Within PBEsol, Pb2GeSiO8 (space group Cmm2, #35) (biaxially strained by +0.5% in the (010) plane) is found to have a volume per atom of 11.2 Å^3/atom.
Cu2PBr (space group P3m1, #156) was studied in PET-OMAD-S (machine-learned potential) (remark: doubtful: it includes the strain energy of another functional's geometry), where its ΔHf equals -0.09 eV/atom.
Within PBE, Ba2MnNiO6 (space group P4/mmm) (+1% uniaxial strain along [110], other dimensions held) is found to have a mean nearest-neighbour (NN) spacing of 2.114 angstrom, a minimum first-shell distance around O of 1.905 angstrom and a maximum distance from O to its first-shell neighbors of 1.974 angstrom.
Within EAM (force field), Co4Pd3Ni (space group Amm2) is found to have a Voigt–Reuss–Hill shear modulus of 52.61 GPa and a Hill-averaged Young's modulus of 143.5 GPa.
Within rev-vdW-DF2, MnBr2 (space group C2/m) (+3% shear strain between [010] and [001]) is found to have a maximum local spin moment of 4.369 Bohr magnetons, an E_strain of 0.455 meV per atom and a τ of 0.186 GPa. In experiments on unstrained MnBr2 (trigonal, P-3m1), the ordered moment is 5 μB (for Mn, 1.35 K).
Within revPBE, 1T-lithium titanium disulfide (space group P-3m1, #164) is found to have a DOS within ~0.2 eV of EF of 0.495 states/eV per atom and an average vF of 3.816 10⁵ m/s.
Within PET-OMat-S (machine-learned potential), Cd2PCl (space group R3m) (+1.6% biaxial strain in the (0001) plane) is found to have an E_strain of 4.181 meV per atom and an average in-plane stress (σxx + σyy)/2 (tensile > 0) of 1.365 GPa.
WMoSe4 (space group P-6m2) (+3% biaxial strain in the (0001) plane, other dimensions held) was studied in GFN1-xTB (tight binding), where its calculated energy band gap equals 0.65 eV. Experimentally, Mo0.5W0.5Se2 (monolayer, P63/mmc) has an optical gap of 1.65 eV (monolayer, 12 K, photoluminescence).
8H-silicon carbide (space group P63mc, #186) (biaxially strained by -0.8% in the (0001) plane) was studied in PBE, where its calculated energy band gap equals 1.73 eV. As measured, unstrained SiC (8H, P63mc) has a band gap of 2.86 eV (indirect, exciton gap).
Ge4Si5C3 (space group P3m1, #156) (2 GPa) was studied in r2SCAN+D3(BJ), where its volume change equals -1.955 %.
Within rigid-ion Morse (force field), cubic BaTiO3 (space group Pm-3m) (+2.25% shear strain between [110] and [001]) is found to have a lowest optical-branch frequency at the BZ center (negative for an imaginary mode) of 185.1 1/cm.
Within GW (G0W0@PBE), rutile TiO2 (space group P42/mnm) (-1% uniaxial strain along [001]) is found to have a calculated energy band gap of 3.19 eV. Experimentally, unstrained TiO2 (rutile, P42/mnm) has a band gap of 3.02 eV.
Within PET-MAD-S 1.6 (machine-learned potential), LiPF4 (space group P-43m) is found to have a ΔHf of -2.17 eV/atom.
Within r2SCAN, Y3InN4 (space group R-3m) (-2.4% uniaxial strain along [0001]) is found to have an average lateral strain of 0.524 %.
Within PBE, Hf6V3W4P (space group P63/mmc, #194) is found to have a maximum local spin moment of 1.120 Bohr magnetons.
Ti3Cr9Si4 (space group Pm, #6) was studied in PBE, where its a-axis length equals 4.621 angstrom, its length of lattice vector b equals 4.635 angstrom, its c lattice constant equals 9.218 angstrom and its angle β between the conventional lattice vectors a and c equals 90.00 °.